When monoclinic CaWO₄ (P2/c, monoclinic) is calculated with PBEsol, the mean atomic volume is 12.7 Å³ per atom. Measurements on CaWO4 (I41/a) find a volume of 13.02 Å³/atom (298 K, diffraction).

We ran PBEsol on a magnesium-on-gold substitution in orthorhombic K₂AuSb (Cmcm, orthorhombic) (1 in 8) (remark: doubtful) and found that its substitution energy E_sub is 0.59 eV.

When a zinc-on-magnesium substitution (4-fold site) in tetragonal Mg₂ScCu (P4mm, tetragonal) (12.5% Zn) is calculated with r2SCAN, the DOS near E_F (about ±0.4 eV) is 0.544 states/eV per atom.

We ran PET-MAD-S 1.6+D3(BJ) (machine-learned potential) on the (101) tetragonal NaAlPo₂ surface (I4/mcm, tetragonal) (8.0 Å film) and found that its surface energy is 0.51 J/m².

When the (110) surface of Mg3ZrAu2 (Pmc21) (4.0 Å film) is calculated with PBEsol, the mean distance to the closest neighbouring atom is 2.724 Å, the z_max − z_min of the slab's atomic positions is 3.306 Å and the closest atom–atom distance is 2.631 Å.

When the (010) orthorhombic Ta₁₁W surface (Cmmm, orthorhombic) (20.8 Å film) is calculated with HSE06, the calculated band gap E_g is 0.00 eV.

We ran TM on Al substituting for Ga in Mg2Pt3Ga2 (R-3m) (1 in 14) and found that its DOS near E_F (about ±0.4 eV) is 0.245 states/eV per atom.

When monoclinic RuOsTe₂Se₂ (C2, monoclinic) is calculated with r2SCAN, the enthalpy of mixing ΔH_mix from the P2/m end members OsTeSe and RuTeSe is -0.660 meV atom⁻¹.

When rhombohedral CaGa₂SnO₆ (R3̄, rhombohedral) is calculated with HISS (remark: doubtful), the m_h* (harmonic average over directions) is 1.494 m_e.

We ran HSE06 on the (100) tetragonal BeAg₂SnTe₄ surface (I4̄2m, tetragonal) (15.1 Å film) (remark: doubtful: it includes the strain energy of another functional's geometry) and found that its surface energy is 0.42 J/m².

We ran BEEF-vdW on monoclinic Pt₂Co₄NiAl₇ (Pm, monoclinic) and found that its heat of formation is -0.69 eV per atom.

When a neutral native molybdenum interstitial in trigonal TaMoS₂Se₂ (P3m1, trigonal) (36-atom cell) is calculated with HSE06 (remark: doubtful: the cells may differ in a second way, such as a distortion that only some of them made, so their differences needn't come from the stated change), the DOS near E_F (about ±0.4 eV) is 0.332 states/eV per atom.

We ran mBEEF on S substituting for O (site 1 of 3) in Ba5Co5O14 (P-3m1) (1 in 14) and found that its calculated maximum bandgap in the neighbourhood of the Fermi energy is 0.328 eV and its calculated occupied-unoccupied gap is 0.000 eV.

We ran r2SCAN on a neutral indium vacancy (site 1 of 2) in monoclinic InGaN₂ (Cc, monoclinic) (32-atom cell) and found that its cell spin magnetic moment is 3 Bohr magnetons and its maximum spin magnetic moment on a single atom is 0.669 Bohr magnetons.

When a bismuth-on-tin substitution in trigonal HfSnS₂Se₂ (P3̄m1, trigonal) (1 in 4) is calculated with r²SCAN+rVV10 (remark: doubtful), the cell spin magnetic moment is 0.256 Bohr magnetons and the maximum spin magnetic moment on a single atom is 0.026 Bohr magnetons.

When the (001) surface of MgNi4As2 (P42/mnm) (9.1 Å film) is calculated with OFR2, the calculated band gap E_g is 0.00 eV.